First-principles data

MgSiN2 (P3m1, No. 156)
functional: PBE
Voigt–Reuss–Hill shear modulus: 81.47 GPa
E_Hill: 206.6 GPa
second-order elastic constant C11: 284.1 GPa
second-order elastic constant C12: 102.6 GPa
second-order elastic constant C13: 63.35 GPa
measured: MgSiN2 (Pna21): shear modulus = 113 GPa (powder), Young's modulus = 281 GPa (ceramic)

Sn3TiS6Se2 (Cm, No. 8)
functional: PBEsol
lattice parameter a: 12.35 Å
b: 7.495 Å
lattice parameter c: 7.176 Å
density: 4.528 g/cc
mean nearest-neighbour distance: 2.504 Å
lattice parameter β (conventional cell): 123.6 °

NbWC (R3m, No. 160)
functional: PET-MAD-S 1.6 (machine-learned potential)
bulk modulus K: 258 GPa

GaBAs2 (R3m, No. 160)
functional: r2SCAN+D3(BJ)
calculated band gap Eg: 0.65 eV

monoclinic AlGaO3
functional: PBE
formation energy: -2.43 eV per atom

MgS (P63mc)
functional: WC
effective mass of electrons: 0.24 m0

SnCdO2 (P4/mmm, No. 123)
functional: PBE
D(E) averaged from about 0.2 eV below to about 0.2 eV above EF: 0.127 states/eV per atom

AlBP2 (P-6m2, No. 187)
functional: PBE+D3(BJ)
mean atomic volume: 19.5 Å3/atom

RbScFeN2 (P-4m2)
functional: r2SCAN
remark: not the ground state
magnetization M: 0.78 μB/atom

ScBiO3 (R3c, No. 161)
functional: PBE
calculated band gap Eg: 3.11 eV

MgScCH (P4/mmm, No. 123)
functional: PBEsol
remark: without LO-TO splitting
highest optical phonon frequency at Γ: 1119 cm-1

ordered Ga0.8Al0.2As0.4Sb0.6 (R3m, No. 160)
functional: PBE
mean atomic volume: 28.1 Å3/atom

ordered Cs0.5K0.5 (Pm-3m, No. 221), -1% biaxial strain parallel to (001)
functional: r2SCAN
mean atomic volume: 98.3 Å3/atom

VCr3C4 (Pmmm)
functional: HSE06
magnetization M: 0.83 μB/atom

VTe2, 2D slab, +2% equibiaxial in-plane strain
functional: PBEsol
calculated band gap Eg: 0.00 eV

YTaPt2 (Amm2)
functional: PBEsol
lattice parameter a: 4.321 Å
b: 3.365 Å
lattice parameter c: 10.31 Å
density: 14.62 g/cc
mean nearest-neighbour distance: 2.751 Å